Calculated properties

According to rSCAN, tetragonal LuMgNO [P4/mmm, no. 123] ((110) biaxial strain, ε = +1%) has a strain-induced change in total energy of 2.695 meV per atom and an avg. in-plane stress (+ = tension) of 3.787 GPa. At the r²SCAN level, kesterite ZnAg2GeS4 [I-4, No. 82] (remark: without LO-TO splitting) shows a top zone-centre optical mode of 373 1/cm. According to GGA-PBEsol, tetragonal Al$_4$C$_2$SSe [I-4, no. 82] has an electron effective mass m* of 0.31 m_e. At the HSE06+D3(BJ) level, orthorhombic tellurium dioxide (TeO$_2$) [Aea2, no. 41] shows a V/N of 14 Å^3/atom. When TeO2 (P41212) is measured, the volume is 14.70 Å³/atom (diffraction). According to LDA, Nb2MoO8 [P1] (+2.4% biaxial strain in the (001) plane) has a strain-induced change in total energy of 12.13 meV per atom and an avg. in-plane stress (+ = tension) of 5.557 GPa. According to TASK, tetragonal Hf$_4$RhIn [P4/mmm, no. 123] (+2.4% biaxial strain parallel to (001), zero out-of-plane strain) has a calculated electronic band gap of 0.0 eV. At the GGA-PBEsol level, cubic BNbO$_4$ [F-43m, no. 216] (remark: doubtful) shows an electron effective mass m* of 2.59 m_e. At the r2SCAN+D3(BJ) level, monoclinic AsPS$_3$ [Pc, no. 7] shows an electron effective mass m* of 1.28 m_e. According to r²SCAN, monoclinic carbon dioxide (CO$_2$) [C2, no. 5] ((001) biaxial strain, ε = -2%) (remark: without LO-TO splitting) has a top zone-centre optical mode of 1343 1/cm. As measured, CO2 (alpha-CO2 (cubic), Pa-3) has a highest zone-centre phonon of 2344 cm⁻¹ (film, 65 K, infrared transmission spectroscopy). At the r²SCAN level, tetragonal Ga$_2$AlBN$_4$ [P-42m, no. 111] shows a ρ of 5.036 g/cm³, an avg. NN distance r$_{NN}$ of 1.747 angstrom, a lattice parameter a of 4.253 angstrom, a c-axis lattice parameter of 4.253 angstrom and a mean distance between the N site and its first-shell neighbors of 1.646 angstrom. At the OFR2 level, ZrPtSSe3 [Pm] (remark: doubtful) shows an electron effective mass m* of 0.48 m_e. At the LDA level, CdZn3Se3Te [Cm] (+3% uniaxial strain along [001]) shows a V/N of 25 Å^3/atom.